First-principles data

With DFT (PBEsol), we obtain for ZrGe2O6 in No. 21 a volume of 20 Å³ per atom.
With DFT (PBE), we obtain for β-ZrPt a volume of 19 Å³ per atom. In experiments on it, the volume is 18.13 Å³/atom (diffraction).
Calculations on ordered W0.5Mo0.5S3 in No. 123 (at 4 GPa) with vdW-DF-C09 yield a volume of 24 Å³ per atom.
Calculations on GeSi2O6 in C2 (+2.4% uniaxial strain along [100]) with rigid-ion Morse (force field) yield a volume of 14 Å³ per atom.
Calculations on NiAgCu2 intermetallic in No. 3 (biaxial ε∥ = +4.5%, (001) plane) with EAM (force field) yield a volume of 14 Å³ per atom.
With DFT (PBEsol), we obtain for PrBC in I4mm a volume of 15 Å³ per atom.
Calculations on Sn3SSe2 in No. 164 with DFT (PBEsol) yield a volume of 25 Å³ per atom.
Calculations on TaV4WC6 in P-6 (+0.8% biaxial strain in the (0001) plane) with DFT (PBEsol) yield a volume of 10 Å³ per atom.
With PET-OMat-S (machine-learned potential), we obtain for VNiSi (vanadium nickel silicide) in No. 216 a volume of 14 Å³ per atom.
With DFT (PBEsol), we obtain for ordered LiIn0.5Al0.5 in No. 225 a volume of 17 Å³ per atom.
With r2SCAN meta-GGA, we obtain for AuAgPb3 intermetallic in No. 5 (uniaxial strain ∥ [001]: -4.5%) a volume of 26 Å³ per atom.
Calculations on ZrTiCo2Sb2 (zirconium titanium cobalt antimonide) in No. 115 with DFT-LDA yield a volume of 17 Å³ per atom.
With r2SCAN meta-GGA, we obtain for ZrMoN2 in R-3m (at 20 GPa) a volume of 10 Å³ per atom.
Calculations on ordered W0.5Mo0.5O2 in No. 65 with MACE-MPA-0 (machine-learned potential) (remark: doubtful: it relaxed to a cell whose proportions differ from the given one's by over 8%) yield a volume of 13 Å³ per atom.
Calculations on LiMg2Mn3O8 (lithium magnesium manganese oxide) in No. 160 (at 10 GPa) with PET-OMat-S (machine-learned potential) yield a volume of 10 Å³ per atom.
Calculations on Ta2CrN3 in P-6m2 (at 4 GPa) with DFT-LDA yield a volume of 10 Å³ per atom.
Calculations on MoWCrN3 (molybdenum tungsten chromium nitride) in No. 156 with MACE-MPA-0 (machine-learned potential) yield a volume of 10 Å³ per atom.
Calculations on CSi3 in No. 115 with GFN1-xTB (tight binding) yield a volume of 16 Å³ per atom.
With PET-OMAD-S+D3(BJ) (machine-learned potential), we obtain for LiCl in P63mc a volume of 19 Å³ per atom. As measured, LiCl (Fm-3m) has a volume of 17.00 Å³/atom (diffraction).
Calculations on LiHTa2O6 in No. 146 with PET-OMAD-S (machine-learned potential) yield a volume of 10 Å³ per atom.
Calculations on Eu2FeB4 in Ibam with PBE+U yield a volume of 18 Å³ per atom.
Calculations on SiC in No. 194 with CHGNet 0.3.0 (machine-learned potential) yield a volume of 8 Å³ per atom. Measurements on SiC (R3m) find a volume of 10.34 Å³/atom (diffraction).
With DFT (PBEsol), we obtain for Ga3PAsSb in No. 8 a volume of 24 Å³ per atom.
With DFT (PBEsol), we obtain for CoAl2 in P-3m1 a volume of 13 Å³ per atom.
Calculations on In3Ga4P7 (indium gallium phosphide) in No. 160 (biaxial ε∥ = -4.5%, (0001) plane) with PET-OMat-S (machine-learned potential) yield a volume of 22 Å³ per atom.
Calculations on RbAgGeF6 in No. 156 (uniaxial strain ∥ [0001]: +1.6%) with DFT-LDA (remark: doubtful: it relaxed to a cell whose proportions differ from the given one's by over 8%) yield a volume of 13 Å³ per atom.
With GFN1-xTB (tight binding), we obtain for MoWSSe3 in P3m1 (-3% uniaxial strain along [0001]) (remark: doubtful: it relaxed to a cell whose proportions differ from the given one's by over 8%) a volume of 18 Å³ per atom.
Calculations on Ca2Y2CSb2 in P-6m2 with DFT (PBEsol) yield a volume of 28 Å³ per atom.
Calculations on HfTa2C3 in Immm (+0.75% biaxial strain in the (001) plane) with SevenNet-l3i5 (machine-learned potential) yield a volume of 12 Å³ per atom.
With SevenNet-l3i5 (machine-learned potential), we obtain for SnGe4Si in No. 5 a volume of 23 Å³ per atom.
With DFT (PBEsol), we obtain for B2NP in No. 160 (biaxial ε∥ = -0.8%, (0001) plane) a volume of 9 Å³ per atom.
Calculations on rock salt InN (biaxial ε∥ = +1.5%, (001) plane) with MACE-MPA-0 (machine-learned potential) yield a volume of 13 Å³ per atom. When unstrained InN (P63mc) is measured, the volume is 15.39 Å³/atom (diffraction).